DFT results

mBEEF gives Fe1 O9 Ru1 Sr3 Zr1 (P3m1, No. 156) (remark: doubtful: it includes the strain energy of another functional's geometry) an E<sub>f</sub> of -2.6 eV/atom.
PBEsol+DMFT gives Ba2 Mn1 O3 (P-3m1, No. 164) (16 GPa) a largest persistent d-electron local moment in the paramagnet of 4.847 Bohr magnetons and a largest instantaneous d-shell magnetic moment of 4.862 Bohr magnetons.
r2SCAN gives Bi2 Ge1 In4 Te1 (I-42m, No. 121) a bulk elastic modulus of 39 GPa.
r2SCAN predicts that Be3 Se1 Te5 Zn3 (P3m1, No. 156) has a computed lowest direct band-gap energy E<sub>dir</sub> of 1.465 eV.
r2SCAN gives Ba2 Cd1 N2 (I4/mmm, No. 139) (uniaxial [110] strain of +1%) (remark: doubtful) an electron effective mass m* of 0.70 m_0.
PBEsol gives ordered Mg<sub>0.25</sub>Hg<sub>0.75</sub>S (R3m, No. 160) an E<sub>f</sub> of -0.5 eV/atom.
Stillinger-Weber (force field) gives Cd3Zn2S3Te2 (I-4m2) a c<sub>44</sub> of 36.87 GPa, a Poisson's ratio (Voigt–Reuss–Hill average) of 0.291, a polycrystalline P-wave velocity of 4.515 km/s, a transverse sound velocity v<sub>t</sub> of the polycrystalline aggregate of 2.450 km/s and a Debye characteristic temperature from elastic data of 274.4 K.
r2SCAN+rVV10 gives C<sub>5</sub>H<sub>12</sub>S<sub>4</sub> (I-4, No. 82) a mean atomic volume of 11 Å3/atom.
r2SCAN gives C5 Cu1 Fe1 N6 O1 (I4mm, No. 107) (under biaxial strain of +0.8% in the (110) plane) a lattice strain perpendicular to the (110) planes of -0.232 %.
revM06 predicts that Sn1 Te4 Y2 (Cm, No. 8) (1.5 GPa) has a computed band gap of 2.3 eV.
GLLB-SC predicts that O3-type sodium cobalt oxide (uniaxial [1-100] strain of -0.5%) (remark: doubtful) has a directional harmonic mean hole mass ⟨1/m<sub>h</sub>*⟩⁻¹ of 3.889 m_0.
r2SCAN+rVV10 predicts that manganese gallium sulfide (P-3m1, No. 164) (remark: not the ground state) has a computed band gap of 0.4 eV. Experimentally, MnGa2S4 (I-4) has a band gap of 3.47 eV (single crystal, in the basal plane, spectroscopic ellipsometry).